r²SCAN+rVV10 run on In₂Ge₂S₃ (R3̄m, rhombohedral) finished: cell volume per atom = 24 Å3/atom
r²SCAN+U run on TiO₂ (Fd3̄m, cubic), spin-paired calculation finished: cell volume per atom = 24 Å3/atom [measured: TiO2 (P42/mnm): volume 10.39 Å³/atom (300 K, diffraction)]
r²SCAN+rVV10 run on SrAuSnF₇ (Ima2, orthorhombic) finished: cell volume per atom = 15 Å3/atom
r²SCAN+rVV10 run on Cu₃Ga₂Sb₃ (P3, trigonal) finished: cell volume per atom = 22 Å3/atom
DFT-r2SCAN run on BaZrO₂ (P4₂/mmc, tetragonal) finished: cell volume per atom = 19 Å3/atom
DFT-r2SCAN run on MgZr₂CN₂ (P3̄m1, trigonal) finished: cell volume per atom = 12 Å3/atom
DFT-HSE06 run on GaRuO₄ (P4̄2₁m, tetragonal) finished: cell volume per atom = 10 Å3/atom
DFT-r2SCAN run on Be2SiON2 (P63mc) finished: cell volume per atom = 8 Å3/atom
DFT-r2SCAN run on Y₅N₄ (I4/m, tetragonal) finished: cell volume per atom = 17 Å3/atom
r²SCAN+rVV10 run on Ni₃SnTe₄ (C2/m, monoclinic) finished: cell volume per atom = 21 Å3/atom
DFT-r2SCAN run on Co₃WN₅ (P3m1, trigonal) finished: cell volume per atom = 10 Å3/atom
DFT-r2SCAN run on CaGe₂O₅ (Pbam, orthorhombic) finished: cell volume per atom = 11 Å3/atom [measured: CaGe2O5 (P1): volume 11.28 Å³/atom (diffraction)]
DFT-r2SCAN run on CdTh₅S₄ (R3̄m, rhombohedral) finished: cell volume per atom = 25 Å3/atom
DFT-r2SCAN run on Al2WO5 (Pnnm) finished: cell volume per atom = 12 Å3/atom
DFT-r2SCAN run on InMo₃N₅ (Cmcm, orthorhombic) finished: cell volume per atom = 11 Å3/atom
DFT-r2SCAN run on NiScF₇ (Imma, orthorhombic) finished: cell volume per atom = 13 Å3/atom
r²SCAN+U run on Li₈Mn₃GeO₉ (P31m, trigonal) finished: cell volume per atom = 11 Å3/atom
DFT-r2SCAN run on Ca₅YNi₃O₁₂ (C2, monoclinic) finished: cell volume per atom = 12 Å3/atom
DFT-r2SCAN run on Mg₃Ga₂O₄ (C2/m, monoclinic) finished: cell volume per atom = 11 Å3/atom
r²SCAN+rVV10 run on YCu₅O₄ (P2/c, monoclinic) finished: cell volume per atom = 13 Å3/atom
DFT-r2SCAN run on Mg₇B (C2/m, monoclinic) finished: cell volume per atom = 21 Å3/atom
r²SCAN+U+rVV10 run on FeRhO2(SO4) (P1) finished: cell volume per atom = 11 Å3/atom
DFT-r2SCAN run on Cr₄NiGa₃ (P4̄m2, tetragonal) finished: cell volume per atom = 14 Å3/atom
DFT-r2SCAN run on MnFe₂Co (I4/mmm, tetragonal) finished: cell volume per atom = 12 Å3/atom
r²SCAN+rVV10 run on AgMn₂GaTe₄ (C2, monoclinic) finished: cell volume per atom = 29 Å3/atom
DFT-r2SCAN run on CuGa3O3 (P63/m), no spin finished: cell volume per atom = 13 Å3/atom
DFT-r2SCAN run on MnBe₃ (P4/mmm, tetragonal) finished: cell volume per atom = 9 Å3/atom
DFT-r2SCAN run on SrGaS₃ (C2, monoclinic) finished: cell volume per atom = 24 Å3/atom
r²SCAN+rVV10 run on ZnNi₃S₄ (Pca2₁, orthorhombic) finished: cell volume per atom = 16 Å3/atom
DFT-r2SCAN run on TcAu2Tl5 (P21/m) finished: cell volume per atom = 26 Å3/atom
r²SCAN+rVV10 run on ScAlP₂ (I4₁/amd, tetragonal) finished: cell volume per atom = 18 Å3/atom
DFT-r2SCAN run on Ca2Sn (P4/nmm) finished: cell volume per atom = 33 Å3/atom